Calculated properties

compound	symmetry	system	measured	theory	remark	result
Rb2NaCaF6	Fm-3m	12 GPa	-	HISS	without LO-TO splitting	highest zone-center phonon 562 cm-1
ordered Si0.5Ge0.5	Fmmm	-	-	r²SCAN	-	longest distance from Si to its first shell of neighbours 2.426 Å
Cd2HgZnSe4	Cm	+0.8% biaxial strain in the (001) plane	-	LDA	-	energy relative to the unstrained cell 0.689 meV/atom; mean in-plane stress, positive in tension 0.530 GPa
ordered Na1.5Li0.5BeS2	Cm	-	-	GGA-PBEsol	-	mean electronic relative permittivity 4.213; long-wavelength refractive index (mean over directions) 2.053
ordered Ag2Si0.5Ge0.5Se3	Cm	cell parameters taken from Ag4SiGeS6	-	MACE-MPA-0 (machine-learned potential)	-	lowest optical phonon at the zone centre (negative if imaginary) 12.83 cm⁻¹
TiIr2In	P4/mmm	cell parameters taken from ScIr2In	-	r²SCAN	-	mean distance to the nearest neighbour 2.790 Å; mean distance from the Ti site to its 12 nearest neighbours 2.882 Å
V5Pb	Cmmm	-	-	SCAN+rVV10	-	density of states within about 0.2 eV of the Fermi level 0.855 states/eV per atom
PtAu5	Cmmm	-3.6% biaxial strain in the (100) plane, other dimensions held	-	r2SCAN+SOC	-	calculated band gap 0.00 eV
ScCu4Ga	F-43m	-	-	GGA-PBEsol	-	lowest optical phonon at the zone centre (negative if imaginary) 82.12 cm⁻¹
NbRh	P2/m	-	-	optB88-vdW	-	density of states within about 0.4 eV of the Fermi level 0.981 states/eV per atom
ordered In0.5Al0.5N	I-42d	uniaxial strain ε = -1% along [001]	-	r²SCAN	-	energy relative to the unstrained cell 0.513 meV/atom; uniaxial stress, positive in tension -1.209 GPa
NaCuHgSnSe4	I-4	-	-	SCAN0	-	calculated band gap 1.53 eV
Sc2In2Ga3N7	R3m	-	-	HSE	doubtful: it includes the strain energy of another functional's geometry	formation energy -0.50 eV/atom
TaPtSi	Pnma	-	Debye temperature 318 K (polycrystal, calorimetric, low-temperature specific heat)	r²SCAN	-	elastic Debye temperature 317.8 K
GeS2	P4_12_12	-	GeS2 (amorphous): optical gap 3.15 eV	HSE	-	calculated band gap 2.92 eV
ordered MgS0.2Se0.8	Immm	uniaxial strain ε = +3.6% along [010]	-	HSE	-	calculated smallest direct gap 2.858 eV
AlNbO4	F-43m	-	-	DD-PBE0	-	calculated band gap 9.17 eV
Au4SrAs2	R-3m	-	-	r²SCAN	-	volume 21.1 Å³/atom
LiIrS2	P6_3/mmc	-	-	TPSS	doubtful: it includes the strain energy of another functional's geometry	formation energy -0.60 eV/atom
TaRh2Al	P4/mmm	-	-	GGA-PBEsol	-	density of states within about 0.2 eV of the Fermi level 0.495 states/eV per atom; mean Fermi velocity 6.023 10⁵ m/s; shear modulus (Hill average) 117.6 GPa; Young's modulus (Hill average) 302.8 GPa; elastic constant C11 415.2 GPa; elastic constant C12 127.9 GPa
YPt	Cmcm	-	-	GGA-PBEsol	-	volume 21.5 Å³/atom
NbRu2Pt	P4/mmm	applied [100]–[001] shear of +1.12%	-	r²SCAN	-	density of states within about 0.2 eV of the Fermi level 0.702 states/eV per atom; mean Fermi velocity 4.905 10⁵ m/s; energy relative to the unstrained cell 1.276 meV/atom; shear stress 2.478 GPa
Cu3Al5	P-6m2	-	-	HSE	-	density of states within about 0.2 eV of the Fermi level 0.234 states/eV per atom
Nb3S3SeTe2	Cm	-	-	rVV10	-	volume 23.4 Å³/atom
Rb2Mg3SiAs4	C222	-	-	GGA-PBEsol	doubtful	static dielectric constant 13.8
ZnSc2SeTe3	P1	-	-	r²SCAN	-	volume 33.6 Å³/atom
Ta2Cu3IrAl2	P4mm	cell parameters taken from Ta2Ru3IrAl2	-	BEEF-vdW	-	calculated band gap 0.00 eV
YScIn2N4	P4mm	-	-	GGA-PBEsol	doubtful: two programs disagree under PBEsol	static dielectric constant 94.3
Cu2PdSn	P4/mmm	-	-	mBEEF	-	density of states within about 0.4 eV of the Fermi level 0.363 states/eV per atom
Hf6NiPt	Pm-3	-	-	WC	-	calculated band gap 0.00 eV
ordered ZnS0.5Se0.5	I-42d	-0.5% (110) biaxial strain	-	HSE	-	lattice constant a 5.560 Å; lattice constant c 11.06 Å; density 4.698 g/cm³; mean distance to the nearest neighbour 2.376 Å; shortest distance from Zn to its first shell of neighbours 2.351 Å; longest distance from Zn to its first shell of neighbours 2.458 Å
BaSrF2	R-3m	+3% biaxial strain in the (0001) plane	-	BLYP	-	density of states within about 0.2 eV of the Fermi level 0.228 states/eV per atom; mean Fermi velocity 2.988 10⁵ m/s; energy relative to the unstrained cell 10.05 meV/atom; mean in-plane stress, positive in tension 1.822 GPa